Simulation summary

Within r²SCAN, a (011̄8) slab of CuGePS in R3m is found to have a surface formation energy of 0.7 J/m2.

Within HSE, MgZn3Te4 in I-42m is found to have a calculated smallest valence-to-conduction band separation at the same k-point of 2.39 eV and a bandgap calculated with spin–orbit coupling (SOC) of 2.09 eV. In experiments on MgZn3Te4 (alloy, F-43m), the band gap is 2.4 eV (UV-vis-NIR transmittance).

Within r²SCAN, ScHf₁₅N₈ in Imm2 is found to have a V/N of 15 A^3/atom.

Sc₂SnO₅ in Cmcm was studied in r²SCAN, where its V/N equals 13 A^3/atom.

SrPbSiO₄ in P2₁2₁2₁ was studied in G0W0 from r²SCAN (with r²SCAN's spin-orbit coupling added), where its calculated minimum direct band gap (G0W0+SOC) equals 5.45 eV and its calculated energy of the minimum direct gap above Eg in G₀W₀ with SO coupling equals 0.00 eV.

Cd₃Al₂Ge₃O₁₂ in Ia3̄d was studied in r²SCAN+rVV10, where its bulk modulus B0 equals 167 GPa.

ZrAuGa₂ in P4/mmm was studied in GGA-PBEsol, where its magnetic moment equals 0.0 Bohr magnetons per atom.

CsBa₂Nb₃O₁₀ in P4/mmm was studied in r²SCAN, where its formation energy per atom equals -3.1 eV per atom.

Within r²SCAN, a (100) slab of SrCu₂O₄ in P4/mnc is found to have an E_vac − E_VBM of 6.1 eV.

Tl₅Ag₃(P₂S₆)₂ in C2/c was studied in r²SCAN+rVV10, where its magnetic moment equals 0.0 Bohr magnetons per atom.

A neutral vacancy on the neodymium sublattice (V_Nd) in Nd₅Ir₂ in C2/c was studied in r²SCAN (remark: 4f moments left out), where its vacancy-induced change in total magnetic moment equals 0.00 Bohr magnetons.

Within RPBE, a (101) slab of In₂SnBi in P4mm (remark: perhaps lowered by a distortion) is found to have a surface formation energy of 0.2 J/m2.

Within r²SCAN+rVV10, NiC₄O₄ in Pa3̄ is found to have a G-modulus of 5 GPa and a tensile modulus of 14 GPa.

SmUN₂ in P4/mmm was studied in r²SCAN, where its G-modulus equals 110 GPa and its tensile modulus equals 266 GPa.

BaSr₄Au₂O₈ in I4/mmm was studied in r²SCAN, where its G-modulus equals 38 GPa and its tensile modulus equals 102 GPa.

Within the study of doping limits (r²SCAN+rVV10, against HSE06's band edges), luzonite-type Ga₀.₇₅Al₀.₂₅As is found to have a depth of the n-type pinning level below the bottom of the conduction band of -0.12 eV, a lowest Fermi level attainable by p-type doping, referenced to the VBM of -0.61 eV and a lower of the two doping limits, each measured into the gap from its band edge of -0.61 eV.

Cs2BaP2O6 in R-3m was studied in HSE, where its calculated smallest valence-to-conduction band separation at the same k-point equals 6.52 eV.

Al2BiP in I-42d was studied in r²SCAN, where its G-modulus equals 37 GPa and its tensile modulus equals 94 GPa.

Within RPBE, ScZn₁₁Al in C2/m (remark: relaxed again to a volume 8% larger than its try's) is found to have a ΔE_Cl (RPBE) of -1.51 eV.

A (110) slab of ZrCuSiAs in P4/nmm was studied in r²SCAN+rVV10, where its surface formation energy equals 1.8 J/m2.

Within the study of doping limits (r²SCAN, against HSE06's band edges), zircon-type scandium arsenate is found to have a depth of the n-type pinning level below the bottom of the conduction band of 1.07 eV and a lowest Fermi level attainable by p-type doping, referenced to the VBM of 1.39 eV.

A (101̄0) slab of Hf₂TiN in P6₃/mmc was studied in r²SCAN, where its Ead (intact H₂O, r2SCAN) equals -1.11 eV.

Within HSE, In4AlAs3Se3 in Pmm2 is found to have a calculated smallest valence-to-conduction band separation at the same k-point of 1.06 eV, a bandgap calculated with spin–orbit coupling (SOC) of 1.04 eV, a crystal density of 5.05 g/cm3 and a formation energy with respect to competing phases of 45 meV per atom.

strontium hafnate (SrHfO₃) in Pnma was studied in HSE, where its calculated smallest valence-to-conduction band separation at the same k-point equals 5.88 eV. In experiments on SrHfO3 (Pnma), the band gap is 6.1 eV (film, spectroscopic ellipsometry).

Within r²SCAN+rVV10, YMg4Rh in Pmma is found to have a magnetic moment of 0.0 Bohr magnetons per atom.

A (101̄) slab of Y₃SnTe₂ in C2/c was studied in r²SCAN, where its Ead (intact NH₃, r2SCAN) equals -1.09 eV.

Within r²SCAN, a (201) slab of ZrTa₃C₄ in Cmmm is found to have a vacuum work function of 3.4 eV.

Within r²SCAN, a (001) slab of KV₃O₇ in Pmmn is found to have an E_vac − E_VBM of 3.6 eV.

Within r²SCAN, LaZnGa in P6₃/mmc is found to have a V/N of 23 A^3/atom.

Within r²SCAN, a (001) slab of Ga₂Si₂O₇ in P2₁/c is found to have a surface formation energy of 0.9 J/m2.

Within r²SCAN, ordered Ge₀.₂₅Si₀.₇₅ in P4̄m2 is found to have a magnetic moment of 0.0 Bohr magnetons per atom.

In on Ti's site in Zn2Ti3O8 in P4332 was studied in r²SCAN, against HSE06's band edges, where its acceptor energy level EA measured from the top of the valence band equals 1.00 eV, its min(ET − EV, EC − ET) for the deepest defect level equals 1.00 eV, its peak emission energy Eem of the defect equals 2.31 eV and its classical carrier capture barrier ΔEb equals 1.21 eV.